- NbV2Se6 (C2/m): r2SCAN+rVV10 mean atomic volume 21.9 A^3/atom
- YVSi (P4/nmm): r2SCAN mean atomic volume 19.0 A^3/atom
- Ga17Al12 (I-43m): r2SCAN mean atomic volume 17.3 A^3/atom
- Ba2PuTiO6 (Fm-3m): r2SCAN mean atomic volume 14.6 A^3/atom
- Ba2CeBr8 (C2/m): r2SCAN+rVV10 mean atomic volume 39.5 A^3/atom
- NaMgIn2Br5 (Cmc21): r2SCAN+rVV10 mean atomic volume 30.2 A^3/atom
- RbLaVS4 (P-1): r2SCAN+rVV10 mean atomic volume 27.2 A^3/atom
- C13H10CdCl2N6 (P-1): r2SCAN+rVV10 mean atomic volume 11.2 A^3/atom
- YPdIn2 (Cmcm): r2SCAN mean atomic volume 22.0 A^3/atom
- Ca2CrNb2O8 (P-1): r2SCAN+U mean atomic volume 12.6 A^3/atom
- FeGeP6 (C2/m): r2SCAN mean atomic volume 16.1 A^3/atom
- TiTaN2 (P4/mmm): r2SCAN mean atomic volume 10.1 A^3/atom
- MgTiAu2 (Fm-3m): r2SCAN mean atomic volume 17.1 A^3/atom
- Ba3Sr2Al5Sn (P-6m2): r2SCAN mean atomic volume 31.4 A^3/atom
- SbCl5 (P21/c): r2SCAN+rVV10 mean atomic volume 26.9 A^3/atom; vs observed: volume 27.27 Å³/atom (diffraction)
- ScVRu2 (P4/mmm): r2SCAN mean atomic volume 14.8 A^3/atom
- Sc8IrAl2 (Immm): r2SCAN mean atomic volume 21.5 A^3/atom
- PbSnSe2 (P4/mmm): r2SCAN+rVV10 mean atomic volume 27.9 A^3/atom
- Zr2PdPt9 (P4/mmm): r2SCAN mean atomic volume 15.9 A^3/atom
- La2Au4ZnSi3 (P-4m2): r2SCAN mean atomic volume 19.8 A^3/atom
- ZrSi (Pnma): r2SCAN mean atomic volume 17.6 A^3/atom; vs observed: ZrSi (Cmcm): volume 17.49 Å³/atom (diffraction)
- KGdMgSe3 (Cmcm): r2SCAN+rVV10 mean atomic volume 28.5 A^3/atom
- WPd6Pt (Amm2): r2SCAN mean atomic volume 14.9 A^3/atom
- La7ReBr12 (R-3): r2SCAN+rVV10 mean atomic volume 35.9 A^3/atom
- YIr3Zn2 (P6/mmm): r2SCAN mean atomic volume 16.8 A^3/atom
- NbNi4P16 (C2/c): r2SCAN mean atomic volume 14.8 A^3/atom
- Li2Mn3SnO8 (Cmc21): r2SCAN+U mean atomic volume 10.3 A^3/atom
- Sc2ZrN (Immm): r2SCAN mean atomic volume 18.4 A^3/atom
- CrHf3S6 (R-3): r2SCAN mean atomic volume 20.3 A^3/atom
- RbBe2F5 (C2): r2SCAN mean atomic volume 14.0 A^3/atom; vs observed: RbBe2F5 (P1): volume 14.31 Å³/atom (diffraction)
- Ca3Ag8Bi (R3m): r2SCAN mean atomic volume 21.8 A^3/atom
- RbAu2F8 (P-1): r2SCAN mean atomic volume 15.9 A^3/atom